First-principles data

[r2SCAN+U] rhombohedral Mg3MoO6 in R3, no spin: volume per atom = 10 A^3/atom
[r2SCAN+U] monoclinic Cu2FeSc2O6 in P2/m: volume per atom = 12 A^3/atom
[r²SCAN] HfFe2Pt5 in I4/mmm: volume per atom = 15 A^3/atom
[r2SCAN+U] orthorhombic FrFe2Cl7 in Pnma: volume per atom = 29 A^3/atom
[r2SCAN+rVV10] monoclinic Pb2InGaTe5 in P21/c: volume per atom = 36 A^3/atom
[r2SCAN+U] rhombohedral CoPtGa2O6 in R3: volume per atom = 10 A^3/atom
[r²SCAN] trigonal Ba2SnTe3 in P-3m1: volume per atom = 40 A^3/atom
[r²SCAN] monoclinic CaNiGe2O6 in C2/c: volume per atom = 12 A^3/atom
[r²SCAN] Co5Ir2Ga in Cmmm: volume per atom = 12 A^3/atom
[r²SCAN] B1 CsF: volume per atom = 27 A^3/atom; vs experiment: volume 27.11 Å³/atom (diffraction)
[r²SCAN] tetragonal HfZr4C4 in I4/m, no spin: volume per atom = 14 A^3/atom
[r²SCAN] orthorhombic IrCuZn3 in Cmmm: volume per atom = 13 A^3/atom